Simulation summary

Calculations on trigonal Ba2Cl3Br in P-3m1 with DFT (PBEsol) yield a heat of formation of -2.5 eV atom⁻¹. With mBJ, we obtain for SrMg4O5 in C2/m (+4.5% biaxial strain in the (001) plane) a calculated energy band gap of 5.4 eV. Calculations on orthorhombic V2MoO8 in Cmm2 with LAK (remark: doubtful: it includes the strain energy of another functional's geometry) yield a heat of formation of -2.4 eV atom⁻¹. Calculations on tetragonal Fe2Co5Ni in I4/mmm with DFT (PBEsol) yield a cell volume per atom of 11 A^3/atom. With OFR2, we obtain for TaSn3Te8 in P-3m1 (remark: doubtful: it includes the strain energy of another functional's geometry) a heat of formation of -0.1 eV atom⁻¹. Calculations on C13H17Br2N5O2Pt in P-1 with HSE06+D3(BJ) (remark: doubtful: the cell isn't fully relaxed) yield a calculated minimum direct band gap of 2.955 eV and a hole conductivity effective mass (directional harmonic mean) of 1.522 m₀. Calculations on monoclinic Ag2HgSiSeTe3 in Cm (67% unlike-species pairs, Cm ordering) with MACE-MPA-0 (machine-learned potential) yield a cell volume per atom of 31 A^3/atom. Calculations on KAg3CdC6N6 in P312 (+1% biaxial strain in the (0001) plane) with MS1 yield a calculated energy band gap of 2.8 eV. Calculations on monoclinic MgMn2Zn3S2Se4 in Cm with PET-OMat-S+D3(BJ) (machine-learned potential) yield a lowest q = 0 optical phonon frequency ν_opt (minus sign if imaginary) of 40.17 1/cm. With HSE06+D3(BJ), we obtain for triclinic C10H8Br2Cl2Sb2Pt in P-1 a calculated energy band gap of 0.7 eV. With rVV10, we obtain for orthorhombic CO2 (carbon dioxide) in Pbcn (external pressure of 4 GPa) (remark: without LO-TO splitting) an ω_max(Γ) of 2327 1/cm. In experiments on CO2 (alpha-CO2 (cubic), Pa-3), the highest zone-centre phonon is 2344 cm⁻¹ (film, 65 K, infrared transmission spectroscopy). With HSE06 hybrid DFT, we obtain for cubic SnSi5N8 in F-43m a CBM effective mass of 0.44 m₀. Calculations on rhombohedral TaSn2S6 in R-3 (under +0.75% shear between [11-20] and [0001]) with r²SCAN+rVV10 yield a density of states within about 0.2 eV of the Fermi energy of 0.222 states/eV per atom, an energy relative to the unstrained structure of 0.036 meV per atom and a shear stress τ of 0.068 GPa. With DFT-LDA, we obtain for tetragonal Sc5Co4Ge in P4/mmm (fixed Sc5Co4Sn cell) a density of states within about 0.2 eV of the Fermi energy of 0.482 states/eV per atom. Calculations on tetragonal SnNi3 in I4/mmm with DFT (PBEsol) yield a cell volume per atom of 12 A^3/atom. As measured, SnNi3 (Fm-3m) has a volume of 13.37 Å³/atom (diffraction). With r²SCANh, we obtain for cubic Ag2HfSO6 in Fm-3m a calculated minimum direct band gap of 4.006 eV. With DFT (PBEsol), we obtain for orthorhombic UAs2 (uranium diarsenide) in Pnma (under biaxial strain of +1.2% in the (100) plane) a density of states within about 0.4 eV of the Fermi energy of 1.911 states/eV per atom, a degree of spin polarisation around E_F of 78.42 %, a max. atomic spin moment m_s of 1.733 μ_B, an energy relative to the unstrained structure of 2.154 meV per atom and a mean in-plane stress σ_∥ (positive = tensile) of 1.191 GPa. In the lab, unstrained UAs2 (P4/nmm) shows an ordered moment of 1.6 μB (for U, 4.2 K). With DFT-LDA, we obtain for trigonal CaBAsO5 in P3121 a calculated energy band gap of 3.3 eV. Calculations on NiPd5Si3 in I-4m2 (-1.5% uniaxial strain along [100]) with r²SCAN+rVV10 yield a density of states within about 0.2 eV of the Fermi energy of 0.497 states/eV per atom, an energy relative to the unstrained structure of 1.367 meV per atom and a tension-positive uniaxial stress of -0.416 GPa. With HISS+SOC, we obtain for tetragonal Ca2IrNi3P4 in P-4m2 a density of states within about 0.2 eV of the Fermi energy of 0.368 states/eV per atom. With PET-OMAD-S (machine-learned potential), we obtain for rhombohedral Pb3SnS3Se in R3m a c44 of 45.34 GPa, a Hill-averaged Poisson ratio of 0.300, a longitudinal sound velocity v_l (polycrystalline) of 3.402 km s⁻¹, a polycrystalline transverse sound velocity of 1.819 km s⁻¹ and a Debye temperature from elastic constants of 204.6 K. Calculations on Ge3Se2S in Amm2 (-0.8% biaxial strain in the (001) plane) with HSE06 hybrid DFT yield a density of states within about 0.2 eV of the Fermi energy of 0.047 states/eV per atom. Calculations on cubic MnNi2Li in Fm-3m (fixed MnPd2Li cell) with DFT (PBEsol) yield a Debye temperature from elastic constants of 325.2 K. With r2SCAN meta-GGA, we obtain for KAlSiO4 in I-4 (-1% biaxial strain in the (001) plane) a calculated minimum direct band gap of 5.388 eV. Calculations on trigonal NbW3S7Se in P3m1 (under biaxial strain of +0.75% in the (0001) plane) with rev-vdW-DF2 yield a cell volume per atom of 19 A^3/atom. With EAM (force field), we obtain for cubic ZrTiTa12W2 in Fm-3 (+3% uniaxial deformation along [110], cell otherwise fixed) an energy relative to the unstrained structure of 11.98 meV per atom and a tension-positive uniaxial stress of 6.857 GPa. With r2SCAN meta-GGA, we obtain for B2 CoGa in Pm-3m a lattice parameter a of 2.844 Å, a crystallographic density D_x of 9.286 g cm⁻³, a mean NN distance of 2.463 Å, a minimum first-shell distance around Ga of 2.463 Å and a largest Ga–ligand distance in the first coordination shell of 2.463 Å. Experiment gives CoGa (Pm-3m) a = 2.88 Å (CsCl type). With DFT-LDA, we obtain for Fe7Si2O12 in C2/c a density of states within about 0.4 eV of the Fermi energy of 0.725 states/eV per atom, a degree of spin polarisation around E_F of -30.44 % and a max. atomic spin moment m_s of 3.524 μ_B. Calculations on trigonal Ba3As2S8 in P-3m1 (under biaxial strain of +1.5% in the (0001) plane) with HSE06 hybrid DFT yield an absorption edge at α = 10 μm⁻¹ of 3.992 eV, a R(589 nm) of 15.83 %, a n at 589 nm of 2.322, an optical constant k at λ = 589 nm of 0.000, a n at 193 nm of 2.860 and an optical constant k at λ = 193 nm of 1.291. With rev-vdW-DF2, we obtain for monoclinic ZrSeTe in P21/m (external pressure of 8 GPa) a cell volume per atom of 24 A^3/atom. With HSE06+BSE, we obtain for BeO in P42/mnm (+3% biaxial strain in the (100) plane) an optical constant k at λ = 193 nm of 0.000. Calculations on tetragonal ZrSnSi2O8 in I-4 (under biaxial strain of +1.5% in the (001) plane) with MS-B86bl yield an energy relative to the unstrained structure of 5.507 meV per atom and a mean in-plane stress σ_∥ (positive = tensile) of 6.291 GPa.